Computed values

crystal  symmetry  case  measured  method  result
cubic Te (tellurium)  Pm-3m  external pressure of 4.5 GPa  -  r2SCAN  density of states within about 0.2 eV of the Fermi level 0.507 states/eV per atom; mean Fermi velocity 16.78 10⁵ m/s; Drude plasma energy (mean over directions) 11.24 eV; resistivity times mean free path, ρλ (mean over directions) 6.575 10⁻¹⁶ Ω m²
pyrochlore lutetium stannate  -  -  -  PBEsol  lowest optical phonon at the zone centre (negative if imaginary) 55.04 cm⁻¹; mean electronic relative permittivity 4.499; long-wavelength refractive index (mean over directions) 2.121; birefringence (extraordinary less ordinary index) 0.000
trigonal Ni1 O6 Sr1 Te1  P312  biaxially strained by +2.4% in the (0001) plane  -  r2SCAN  strain normal to the (0001) plane -2.194 %
hexagonal ordered Si<sub>0.5</sub>Sn<sub>0.5</sub>  P6<sub>3</sub>mc  biaxially strained by -1.5% in the (0001) plane  -  HSE06  lowest optical phonon at the zone centre (negative if imaginary) 38.08 cm⁻¹
A15 Cr<sub>3</sub>Pt  -  -  -  PBEsol+DMFT  largest lasting moment of a d shell in the paramagnet 0.614 μB; largest instantaneous moment of a d shell 2.148 μB; mass enhancement of the quasiparticles 1.641
cubic Ba1 K1 P1  F-43m  -  -  DD-r²SCANH  theoretical band gap 2.19 eV
cubic titanium carbide  -  uniaxially strained by +1% along [111]  unstrained TiC (Fm-3m): volume 10.13 Å³/atom (diffraction)  PET-MAD-S 1.6 (machine-learned potential)  volume 10.3 Å³/atom
Mg5S3Se2  Cm  -  -  r2SCAN  mean electron mass 0.25 m_e
tetragonal Al1 La2 Te1  P4/mmm  -  -  r²SCAN+rVV10  volume 33.3 Å³/atom
trigonal Ga1 In2 Te3  P-3m1  biaxially strained by +1% in the (0001) plane  -  HSE06  theoretical band gap 0.00 eV
L11 PtCu  R-3m  -  -  LDA  volume 13.0 Å³/atom
hexagonal Ga1 Ni1 Ta1  P-62m  -  -  PBEsol  bulk modulus 207 GPa
monoclinic Pb6 S1 Se5  C2/m  -  -  HSE06  theoretical band gap 0.80 eV
monoclinic ordered InSnI<sub>0.5</sub>Br<sub>2.5</sub>  Cm  -  -  PBEsol  transverse speed of sound in a polycrystal 1.075 km/s; elastic Debye temperature 109.3 K
orthorhombic ordered In<sub>0.25</sub>Ga<sub>0.75</sub>Sb  Amm2  -  In0.25Ga0.75Sb (alloy, F-43m): band gap 0.5 eV (polycrystal, 300 K, electrical and optical)  HSE06  theoretical band gap 0.36 eV
tetragonal Li<sub>3</sub>NbO<sub>4</sub> (lithium orthoniobate)  I4/mmm  external pressure of 6 GPa  Li3NbO4 (C2/m) at ambient pressure: volume 9.39 Å³/atom (20 K, diffraction)  PET-OMAD-S (machine-learned potential)  volume 8.4 Å³/atom